{"formula": "ZnIn3PTe3Se", "sg": "P1", "xc": "BEEF-vdW", "average volume per atom [Å3/atom]": 32.3}
{"formula": "FeCr2S4 (iron chromium sulfide)", "sg": "No. 12", "xc": "optB88-vdW", "density of states within about 0.2 eV of the Fermi energy [states/eV per atom]": 0.754}
{"formula": "ZnPbAsSb", "sg": "No. 9", "xc": "PET-MAD-S 1.6 (machine-learned potential)", "remark": "without LO-TO splitting", "top zone-centre optical mode [cm-1]": 240}
{"formula": "Mg2NF", "sg": "No. 166", "xc": "RPA@r2SCAN", "heat of formation [eV per atom]": -1.92}
{"formula": "CaSiF6", "sg": "No. 225", "xc": "r2SCAN-L", "average volume per atom [Å3/atom]": 15.2}
{"formula": "Ge3Si", "sg": "R3m", "case": "-1% biaxial strain in the (0001) plane", "xc": "DFT (LDA)", "average volume per atom [Å3/atom]": 21.6}
{"formula": "Sn2In2STe4", "sg": "No. 164", "xc": "rev-vdW-DF2", "heat of formation [eV per atom]": -0.32}
{"formula": "Cs3TlF4 (cesium thallium fluoride)", "sg": "No. 160", "case": "+2% biaxial strain in the (0001) plane", "xc": "PBEsol+D3(BJ)", "average volume per atom [Å3/atom]": 24.9}
{"formula": "Na8Se3S", "sg": "No. 221", "xc": "DFT-PBEsol", "arithmetic mean of the Voigt and Reuss shear moduli [GPa]": 16.08, "Young's modulus E in the Hill approximation [GPa]": 40.21, "highest Γ-point phonon frequency of the simulation cell [cm-1]": 234.6, "formation energy referenced to the Fm-3m phases of Na2Se and Na2S [meV atom⁻¹]": 2.957, "ν_H": 0.250, "longitudinal sound velocity v_l (polycrystalline) [km/s]": 4.388}
{"formula": "In3Al4P4As3", "sg": "No. 160", "xc": "PET-OMat-S (machine-learned potential)", "bulk modulus B [GPa]": 65}
{"formula": "MoWO6 (molybdenum tungsten oxide)", "sg": "No. 2", "xc": "DFT-PBEsol", "aggregate shear-wave velocity V_S [km/s]": 2.571, "Debye temperature (elastic) [K]": 352.9}
{"formula": "Na5PS", "sg": "No. 123", "xc": "PBEsol+D3", "conduction-band effective mass [m₀]": 0.14}
{"formula": "ScGaN2", "sg": "Cm", "case": "-2% uniaxial strain along [010]", "xc": "DFT-PBEsol", "average volume per atom [Å3/atom]": 12.2}
{"formula": "NbV2Zn3 intermetallic", "sg": "No. 12", "case": "on the lattice of NbV2Al3", "xc": "DFT-PBEsol", "lowest zone-center optical phonon frequency (negative if imaginary) [cm-1]": 130.1}
{"formula": "β-Al2TiO5", "sg": "No. 63", "case": "+2.4% uniaxial strain along [010]", "xc": "DFT-r2SCAN", "length of lattice vector a [angstrom]": 3.562, "b-axis lattice constant [angstrom]": 9.571, "cell parameter along the c axis [angstrom]": 9.650, "crystal density [g/cc]": 3.671, "avg. NN distance r_NN [angstrom]": 1.857, "minimum first-shell distance around O [angstrom]": 1.842, "experimental value": "Al2TiO5 (orthorhombic pseudobrookite type, Cmcm): a = 3.593, b = 9.431, c = 9.637 Å (powder, 300 K, Cmcm setting, time-of-flight neutron diffraction, on the paper's own axes); unstrained Al2TiO5 (orthorhombic, Cmcm): density = 3.67 g/cm³ (298 K)"}
{"formula": "BaLa2Ag intermetallic", "sg": "No. 99", "xc": "optPBE-vdW", "average volume per atom [Å3/atom]": 36.7}
{"formula": "In2Al5P3As4", "sg": "No. 160", "xc": "r2SCAN+D4", "conduction-band effective mass [m₀]": 0.34}
{"formula": "AgHg2InTe2Se2", "sg": "No. 42", "xc": "PET-MAD-S 1.6 (machine-learned potential)", "average volume per atom [Å3/atom]": 31.7}
{"formula": "BaSrF2", "sg": "R-3m", "case": "+1.5% biaxial strain in the (0001) plane", "xc": "DFT-r2SCAN", "out-of-plane strain normal to (0001) [%]": -1.060}
{"formula": "SnSTe", "sg": "P21/c", "xc": "r2SCAN+rVV10", "average volume per atom [Å3/atom]": 33.1}
{"formula": "HfZr2NbN4 (hafnium zirconium niobium nitride)", "sg": "No. 156", "xc": "DFT-HSE06", "heat of formation [eV per atom]": -1.62}
{"formula": "GaMoO4F", "sg": "No. 129", "case": "at 4 GPa", "xc": "DFT-r2SCAN", "average volume per atom [Å3/atom]": 12.6}
{"formula": "Zr5Sn intermetallic", "sg": "No. 65", "xc": "DFT-r2SCAN", "lowest zone-center optical phonon frequency (negative if imaginary) [cm-1]": 103.1}
{"formula": "Rb3SbF6", "sg": "R3", "xc": "DFT-r2SCAN", "remark": "doubtful", "directionally averaged hole effective mass (harmonic mean) [m₀]": 8.951}